At the PET-OMat-S (machine-learned potential) level, NbMoRuCo [F4̄3m] (remark: without LO-TO splitting) shows an ω_max(Γ) of 200 cm⁻¹. At the r²SCAN level, MnB2GeO6 [R-3] (no spin) shows an a of 4.542 Å, a unit-cell edge length c of 14.12 Å, a ρ of 4.843 g/cm^3 and a nearest-neighbor distance averaged over all atoms of 1.496 Å. At the GGA-PBEsol level, FeRu₂Co₂Pt₄ [Cm] shows an electronic DOS in a window of about ±0.2 eV centered on the Fermi energy of 1.331 states/eV per atom, a spin polarisation near the Fermi level of -7.24 % and a largest single-site spin moment (m_max) of 2.606 Bohr magnetons. According to r²SCAN, Hf₂TiSe₃Te₃ [P3m1] (remark: doubtful) has a reflectance at 589 nm of 33.60 % and an optical extinction coefficient at a wavelength of 589 nm of 1.468. According to CHGNet 0.3.0 (machine-learned potential), Pb₂NiWO₆ [C2/m] has a volume per atom of 13.1 Å³/atom. According to PET-OMat-S (machine-learned potential), Co3PtCu4 [P2/m] has a bulk modulus of 164 GPa. According to r²SCAN, TiZrVTe₆ [Cm] (ε_biax = +1.6% in the (001) plane) has a net spin moment of 0.20 μ_B/atom. Experimentally, Cd0.25Zn0.75S (alloy, P63mc) has a band gap of 3.2 eV (film, optical absorption). At the DD-RSH-CAM level, CdZn₃S₄ [I4̄2m] shows a theoretical lowest direct bandgap of 3.511 eV. At the GGA-PBEsol level, BaNi₃ [R3̄m] (ε_biax = +1.5% in the (0001) plane) shows a volume per atom of 19.1 Å³/atom. As measured, Nb3Al (Pm-3n) has a bulk modulus of 177 GPa (powder). At the PET-OMat-S (machine-learned potential) level, Cr3Si-type Nb₃Al shows a bulk modulus of 144 GPa. According to HSE, SiCP₂ [P2₁] has a theoretical energy gap of 0.00 eV. As measured, unstrained Ta2O5 (Pmmm) has a volume of 12.73 Å³/atom (diffraction). At the PET-OMAD-S+D3(BJ) (machine-learned potential) level, Ta2O5 [Pbam] (-1% uniaxial strain along [100]) shows a volume per atom of 16.6 Å³/atom. According to DFT-LDA, Ta2VFe3 [R-3m] (+1.5% biaxial strain in the (0001) plane) has a net spin moment of 0.00 μ_B/atom. According to HSE, SiO₂ [P6₃22] (-1.6% axial strain in the [0001] direction) has an average strain perpendicular to the loading direction of 0.560 %. At the rev-vdW-DF2 level, Hf₃Br₂Cl₄ [P3m1] (ε_biax = -2.25% in the (0001) plane) shows a mh* (harmonic average over directions) of 0.538 m_e and an average in-plane stress (tensile positive) of -4.135 GPa. According to rVV10, SnClI [Pnma] (remark: doubtful) has a mh* (harmonic average over directions) of 0.624 m_e. According to B1WC, BiTaSe₄ [Pnna] has a theoretical lowest direct bandgap of 0.508 eV. At the WC level, WC-type VC shows an electronic DOS in a window of about ±0.2 eV centered on the Fermi energy of 0.914 states/eV per atom, an average electron speed at the Fermi level of 2.503 10⁵ m/s, a spin polarisation near the Fermi level of -10.68 % and a largest single-site spin moment (m_max) of 0.422 Bohr magnetons. According to evGW0@r2SCAN, Al₂CuAgO₄ [P6̄m2] has a theoretical lowest direct bandgap of 2.681 eV. At the GGA-PBEsol level, CoRu₂Ag [P4/mmm] shows a ΔHf of 0.40 eV per atom. According to AM05, NpP [P63/mmc] has a net spin moment of 1.80 μ_B/atom. At the HSE06+D3(BJ) level, C₂N₂Se [Pbca] shows a theoretical energy gap of 4.65 eV. According to MACE-MPA-0 (machine-learned potential), Ti₃Mo₂Al [P4/mmm] has an elastic tensor component C44 of 25.43 GPa, a Poisson's ratio (Hill) of 0.373, a vL (polycrystal) of 5.627 km/s, a transverse sound velocity vt of the polycrystalline aggregate of 2.534 km/s and a Debye temperature from elastic constants of 336.7 K. According to GGA-PBEsol, LuOH [R-3m] has an elastic tensor component C33 of 191.4 GPa, an elastic tensor component C44 of 66.79 GPa, a Poisson's ratio (Hill) of 0.286, a vL (polycrystal) of 4.778 km/s, a transverse sound velocity vt of the polycrystalline aggregate of 2.616 km/s and a Debye temperature from elastic constants of 384.3 K.